Computed values

DFT-r2SCAN gives LiCuGa₂Se₄ [I4̄2m, tetragonal] an atomic volume of 22.3 Å³ per atom.

DFT-HSE06 gives Fe₃PdC [Pm3̄m, cubic] an atomic volume of 12.1 Å³ per atom.

DFT-r2SCAN gives MgZrIn6 [P4/mmm] an atomic volume of 23.0 Å³ per atom.

PET-OMAD-S (machine-learned potential) gives Mg₄SbPN₆ [Cm, monoclinic] an atomic volume of 12.2 Å³ per atom.

Experiment gives HfSi2 (Cmcm) at ambient pressure a volume of 16.23 Å³/atom (diffraction). DFT-r2SCAN gives C49 hafnium disilicide [Cmcm, orthorhombic] (at 16 gigapascals) an atomic volume of 14.6 Å³ per atom.

optB88-vdW predicts that MgZr₂Ti [P4/mmm, tetragonal] has an atomic volume of 21.4 Å³ per atom.

DFT (LDA) gives Mg7Sn [Fm-3m] an atomic volume of 21.8 Å³ per atom.

DFT-PBEsol gives Sr₂Ni₂Ru₂SiGe₃ [C2, monoclinic] an atomic volume of 17.7 Å³ per atom.

HISS gives Co₂Ge₂Si [P3̄m1, trigonal] an atomic volume of 12.3 Å³ per atom.

DFT-HSE06 gives Au2CuVTe4 [P-42m] (remark: doubtful: two programs disagree under PBEsol) an atomic volume of 29.6 Å³ per atom.

PET-OMAD-S (machine-learned potential) gives La₄Mg₃Ga [R3̄m, rhombohedral] an atomic volume of 28.6 Å³ per atom.

DFT-PBEsol predicts that KLi₆PO₆ [R3̄m, rhombohedral] has an atomic volume of 8.6 Å³ per atom.

r2SCAN+SOC predicts that AlZn [Cm] has an atomic volume of 15.3 Å³ per atom.

r2SCAN+rVV10 gives Ti3Ta2NbFe3Ru3 [Cmm2] an atomic volume of 14.4 Å³ per atom.

Measurements on KNO2 (Cm) find a volume of 18.41 Å³/atom (diffraction). DFT-PBEsol gives potassium nitrite [C2, monoclinic] an atomic volume of 18.2 Å³ per atom.

DFT-HSE06 predicts that Ta₂NbN₃ [Amm2, orthorhombic] has an atomic volume of 10.7 Å³ per atom.

DFT-r2SCAN predicts that VTiSi [I4/mmm, tetragonal] has an atomic volume of 14.3 Å³ per atom.

DFT-HSE06 predicts that SrEuIr4Ge4 [Cmmm] has an atomic volume of 18.7 Å³ per atom.

Experiment gives unstrained SrO2 (I4/mmm) a volume of 13.76 Å³/atom (diffraction). r2SCAN+D3(BJ) predicts that strontium dioxide [Cmcm, orthorhombic] (uniaxially strained by +0.75% along [001]) has an atomic volume of 17.2 Å³ per atom.

optB88-vdW predicts that LuAlCl6 [C2] has an atomic volume of 25.1 Å³ per atom.

DFT-r2SCAN predicts that SrPt3Ga4 [P4/mmm] has an atomic volume of 19.1 Å³ per atom.

PET-OMAD-S+D3(BJ) (machine-learned potential) gives RuIn₃ [P4₂/mnm, tetragonal] (+1% isotropic strain within the (110) plane) an atomic volume of 21.6 Å³ per atom.

DFT-r2SCAN gives K₃Br₂ClF₆ [C2/m, monoclinic] an atomic volume of 23.5 Å³ per atom.

r2SCAN+D3(BJ)-ATM predicts that ScCu₂AlO₄ [P3̄m1, trigonal] has an atomic volume of 11.2 Å³ per atom.

As measured, TiSi2 (Fddd) has a volume of 14.14 Å³/atom (diffraction). DFT-HSE06 gives C49 titanium disilicide [Cmcm, orthorhombic] an atomic volume of 14.0 Å³ per atom.

MACE-MPA-0 (machine-learned potential) predicts that SrCu₂O₃ [Cmmm, orthorhombic] has an atomic volume of 13.7 Å³ per atom.

DFT-PBEsol predicts that TiCuAl₃ [I4mm, tetragonal] has an atomic volume of 14.7 Å³ per atom.

BLYP gives YCuAl₅ [P4/mmm, tetragonal] an atomic volume of 18.9 Å³ per atom.

CHGNet 0.3.0+D3(BJ) (machine-learned potential) predicts that OsNO₂F₆ [Cmmm, orthorhombic] (at 6 gigapascals) has an atomic volume of 11.2 Å³ per atom.

DFT-r2SCAN predicts that FeSc3N [Pm-3m] has an atomic volume of 16.9 Å³ per atom.

In experiments on VNi2Ga (Fm-3m), the volume is 12.23 Å³/atom (diffraction). DFT-r2SCAN predicts that VNi2Ga [Fm-3m] has an atomic volume of 11.8 Å³ per atom.

PET-OMat-S (machine-learned potential) predicts that LaNi4Ge [Cmmm] has an atomic volume of 14.8 Å³ per atom.